Simulation summary

formula, space group, system, functional, calculated smallest direct gap [eV], lab value
magnesite (MgCO3), R-3c, +2% biaxial strain in the (0001) plane, HSE06@PBE, 7.614, -
InAuS3, C2/c, -, PBEsol, 0.609, -
wurtzite GaN, P63mc, -, HSEsol, 3.186, band gap 3.34 eV
cubic strontium difluoride, -, +2.4% biaxial strain in the (110) plane, AM05, 6.849, -
BaSrIn2O5, Cc, -, HSE06@PBE, 2.217, -
K4ZnP2, R-3m, +1.5% biaxial strain in the (0001) plane, B3LYP, 2.148, -
InAlPAs, P3m1, -, GW (G0W0 from PBE), 1.971, -
ZrTi5N4O6, Cm, -, PBEsol+U, 2.224, -